crystal  symmetry  case  measured  theory  remark  result
MgPbSSe  R3m  (11-20) slab, 8.1 Å film  -  DFT (LDA)  -  ionization potential 5.4 eV
Ge3SnSi2N8  P1  -  -  DFT (PBE)  doubtful  hole effective mass mh* harmonically averaged over directions 1.380 m₀
Au2In3Sn  R3m  Bi substituting for Sn, 1 in 4  -  DFT (r2SCAN)  -  average DOS within approximately ±0.4 eV of the Fermi level 0.344 states/eV per atom
Ge3Si  P63mc  (10-10) surface, 7.0 Å film, hydrogen-capped  -  DFT (PBE)  -  conduction band minimum below the vacuum level 3.6 eV
Bi2O2Te  I4/mmm  -  -  DFT (PBEsol)  -  average DOS within approximately ±0.2 eV of the Fermi level 0.044 states/eV per atom
IrPt  C2/m  (100) slab, 9.0 Å film  -  rev-vdW-DF2  -  average DOS within approximately ±0.2 eV of the Fermi level 1.470 states/eV per atom
ordered Ga0.25Al0.75N  P-43m  -  Ga0.25Al0.75N (alloy, wurtzite, P63mc): band gap 5.25 eV (film, 300 K, deep-UV photoluminescence)  PBE+D3  -  calculated widest DOS gap near the Fermi level EF 3.475 eV; calculated E_gap (HOMO-LUMO) 3.475 eV
Ag2CO3  P21/m  (001) surface, 14.8 Å film  -  DFT (PBEsol)  -  conduction band minimum below the vacuum level 5.4 eV
WO3  P4/nmm  -  -  DFT (PBEsol)  doubtful  hole effective mass mh* harmonically averaged over directions 1.659 m₀
NbWS2Se2  Cm  phosphorus substituting for sulfur (next to 2 Nb and 1 W), 1 in 12  -  PBE+D3(BJ)  -  energy of substitution 1.9 eV
NiClI  R3m  -  -  DFT (LDA)  -  compression modulus 31 GPa
LaSbTe  P4/nmm  (100) slab, 8.7 Å film  -  DFT (PBE)  -  ionization potential 4.3 eV
W3Re  Pm-3n  neutral rhenium monovacancy, 32-atom cell  -  DFT (PBEsol)  -  mean outward displacement of first-shell atoms from the defect site -0.045 angstrom; largest host-atom relaxation distance 0.049 angstrom
YIrCoSi2  I-4m2  neutral hydrogen interstitial, 25-atom cell, from the pure elements  -  MACE-MPA-0 (machine-learned potential)  -  E_f 0.1 eV
MgPt2In3  R3m  Au substituting for Pt (next to 5 In and 3 Mg), 1 in 8  -  SevenNet-0 (machine-learned potential)  -  energy of substitution 0.6 eV
L10 NiZn  P4/mmm  -  -  vdW-DF2  doubtful: it includes the strain energy of another functional's geometry  heat of formation -0.2 eV/atom